Simulation summary

Task: estimate the DFT-LDA result for BaPdMnGa (R3m).
Answer: density of electronic states g(E) within roughly 0.2 eV on either side of the Fermi level 0.862 states/eV per atom, avg. Fermi velocity v_F 2.271 10⁵ m/s, spin polarization around the Fermi energy -39.21 % and largest atomic spin magnetic moment 3.353 μ_B

Q: What does DFT-LDA give for L12 Fe3Ga (moments aligned in the same direction)?
A: The density of electronic states g(E) within roughly 0.2 eV on either side of the Fermi level is 0.750 states/eV per atom, the avg. Fermi velocity v_F is 2.621 10⁵ m/s, the spin polarization around the Fermi energy is 7.43 % and the largest atomic spin magnetic moment is 2.160 μ_B.
When Fe3Ga (Fm-3m) is measured, the ordered moment is 1.5 μB (for Fe, 298 K, site A).

Q: What does HSE give for Ni3Fe (I4/mmm) (in the Ni3Sn lattice)?
A: The density of electronic states g(E) within roughly 0.2 eV on either side of the Fermi level is 0.314 states/eV per atom, the spin polarization around the Fermi energy is -27.36 % and the largest atomic spin magnetic moment is 3.533 μ_B.
When unstrained Ni3Fe (Pm-3m) is measured, the ordered moment is 2.97 μB (for Fe, neutron diffraction).

Task: estimate the mBEEF result for NbIrCo2 (Amm2) (+2% uniaxial strain along [010], other dimensions held).
Answer: density of electronic states g(E) within roughly 0.2 eV on either side of the Fermi level 0.743 states/eV per atom

Q: What does WC give for Ta2Au (C2/m)?
A: The density of electronic states g(E) within roughly 0.2 eV on either side of the Fermi level is 0.821 states/eV per atom.

Task: estimate the SOGGA result for TiW2Al6 (C222).
Answer: density of electronic states g(E) within roughly 0.2 eV on either side of the Fermi level 0.781 states/eV per atom

Task: estimate the r²SCAN result for CsMnOSe (P4/nmm) (in the TlMnOSe lattice).
Answer: density of electronic states g(E) within roughly 0.2 eV on either side of the Fermi level 0.659 states/eV per atom, spin polarization around the Fermi energy 99.24 % and largest atomic spin magnetic moment 3.993 μ_B

Task: estimate the rVV10 result for LaPd (Pnma).
Answer: density of electronic states g(E) within roughly 0.2 eV on either side of the Fermi level 0.756 states/eV per atom

Task: estimate the LDA (VWN) result for Nb3C2N (Immm).
Answer: density of electronic states g(E) within roughly 0.2 eV on either side of the Fermi level 0.382 states/eV per atom

Q: What does r²SCAN give for Zr5In2Ge (I4/mmm)?
A: The density of electronic states g(E) within roughly 0.2 eV on either side of the Fermi level is 0.795 states/eV per atom.

Q: What does r²SCAN give for FePd6Au (P4/mmm)?
A: The density of electronic states g(E) within roughly 0.2 eV on either side of the Fermi level is 0.794 states/eV per atom, the spin polarization around the Fermi energy is -44.38 % and the largest atomic spin magnetic moment is 3.447 μ_B.

Task: estimate the r2SCAN+D3(BJ) result for 1T-titanium diselenide (ε_[1-100] = +1.5%, uniaxial).
Answer: density of electronic states g(E) within roughly 0.2 eV on either side of the Fermi level 0.215 states/eV per atom, avg. Fermi velocity v_F 3.040 10⁵ m/s, E_strain 1.685 meV atom⁻¹ and uniaxial stress (tension positive) 1.646 GPa

Task: estimate the rMS-RPBEl result for NbCr3C2N2 (C2/m).
Answer: density of electronic states g(E) within roughly 0.2 eV on either side of the Fermi level 0.343 states/eV per atom

Q: What does HISS+SOC give for TaF4 (I4/mmm)?
A: The density of electronic states g(E) within roughly 0.2 eV on either side of the Fermi level is 0.252 states/eV per atom.

Q: What does HSE give for Ta3W3Ru2 (Immm)?
A: The density of electronic states g(E) within roughly 0.2 eV on either side of the Fermi level is 0.777 states/eV per atom.

Q: What does GGA-PBEsol give for ZrCuAl (Imma) (ε_[010] = -3%, uniaxial)?
A: The density of electronic states g(E) within roughly 0.2 eV on either side of the Fermi level is 1.156 states/eV per atom, the E_strain is 10.09 meV atom⁻¹ and the uniaxial stress (tension positive) is -6.913 GPa.

Task: estimate the r²SCAN result for Nb9Cu (Cmmm).
Answer: density of electronic states g(E) within roughly 0.2 eV on either side of the Fermi level 1.105 states/eV per atom

Task: estimate the SCAN+rVV10 result for blue gold (AuIn2) (ε_[111] = -1.5%, uniaxial).
Answer: density of electronic states g(E) within roughly 0.2 eV on either side of the Fermi level 0.282 states/eV per atom, avg. Fermi velocity v_F 12.67 10⁵ m/s, E_strain -0.105 meV atom⁻¹ and uniaxial stress (tension positive) -0.915 GPa

Task: estimate the GGA-PBEsol result for Cs2KTiF6 (Fm-3m) (ε_biax = -0.75% in the (111) plane) (remark: doubtful: the cells may be in different spin or electronic states, so their differences needn't come from the stated change).
Answer: density of electronic states g(E) within roughly 0.2 eV on either side of the Fermi level 0.729 states/eV per atom and E_strain -0.434 meV atom⁻¹

Task: estimate the GGA-PBEsol result for Nb3Co (P4/mmm).
Answer: density of electronic states g(E) within roughly 0.2 eV on either side of the Fermi level 0.850 states/eV per atom, avg. Fermi velocity v_F 3.927 10⁵ m/s, spin polarization around the Fermi energy 13.85 % and largest atomic spin magnetic moment 0.955 μ_B

Task: estimate the rSCAN result for BaRu2SbP (I4mm) (in the BaRu2AsP lattice).
Answer: density of electronic states g(E) within roughly 0.2 eV on either side of the Fermi level 0.371 states/eV per atom

Task: estimate the r²SCAN result for Pd6Cu2B (Fm-3m) (in the Pd6Ag2B lattice).
Answer: density of electronic states g(E) within roughly 0.2 eV on either side of the Fermi level 0.462 states/eV per atom

Task: estimate the r²SCAN result for Ir2Cu3Al3 (P3m1) (ε_biax = +1% in the (0001) plane).
Answer: density of electronic states g(E) within roughly 0.2 eV on either side of the Fermi level 0.290 states/eV per atom

Q: What does r²SCAN give for HfAlS2 (R-3m) (on the lattice of HfInS2)?
A: The density of electronic states g(E) within roughly 0.2 eV on either side of the Fermi level is 0.401 states/eV per atom, the avg. Fermi velocity v_F is 5.967 10⁵ m/s, the single-crystal elastic constant C11 is 91.43 GPa, the single-crystal elastic constant C12 is 24.42 GPa, the single-crystal elastic constant C13 is -11.21 GPa and the single-crystal elastic constant C33 is 11.39 GPa.

Q: What does r²SCAN give for IrCu4Al5 (P4/mmm)?
A: The density of electronic states g(E) within roughly 0.2 eV on either side of the Fermi level is 0.274 states/eV per atom.

Q: What does DFT-LDA give for indium(III) telluride (P3m1)?
A: The density of electronic states g(E) within roughly 0.2 eV on either side of the Fermi level is 0.387 states/eV per atom.

Task: estimate the GGA-PBEsol result for CoPt7 (Fm-3m) (ε_biax = -2% in the (001) plane).
Answer: density of electronic states g(E) within roughly 0.2 eV on either side of the Fermi level 1.430 states/eV per atom, spin polarization around the Fermi energy -32.55 %, largest atomic spin magnetic moment 2.052 μ_B, m_L (most magnetic element) 0.021 μ_B, E_strain 13.60 meV atom⁻¹ and average of the two in-plane principal stresses (tension taken as positive) -7.734 GPa

Task: estimate the rSCAN result for La2NBi (P4/nmm).
Answer: density of electronic states g(E) within roughly 0.2 eV on either side of the Fermi level 0.082 states/eV per atom

Q: What does r²SCAN give for MoAu5 (P-62m) (ε_biax = +1% in the (0001) plane)?
A: The density of electronic states g(E) within roughly 0.2 eV on either side of the Fermi level is 0.458 states/eV per atom, the spin polarization around the Fermi energy is 9.36 %, the largest atomic spin magnetic moment is 1.196 μ_B, the E_strain is 3.071 meV atom⁻¹ and the average of the two in-plane principal stresses (tension taken as positive) is 2.456 GPa.

Q: What does vdW-DF3-opt1 give for Hf4Ru5Li (P4/mmm) (in the Hf4Ru5Zn lattice) (remark: doubtful: the average over energy may be far from the value at the Fermi level itself, and can even change the other way)?
A: The density of electronic states g(E) within roughly 0.2 eV on either side of the Fermi level is 0.624 states/eV per atom.

Q: What does r2SCAN+SOC give for BaZnCdGa2 (Imm2)?
A: The density of electronic states g(E) within roughly 0.2 eV on either side of the Fermi level is 0.388 states/eV per atom.

Q: What does optPBE-vdW give for NiCu6Zn (P4/mmm) (ε_biax = +0.75% in the (001) plane)?
A: The density of electronic states g(E) within roughly 0.2 eV on either side of the Fermi level is 0.366 states/eV per atom, the E_strain is 0.312 meV atom⁻¹ and the average of the two in-plane principal stresses (tension taken as positive) is 0.745 GPa.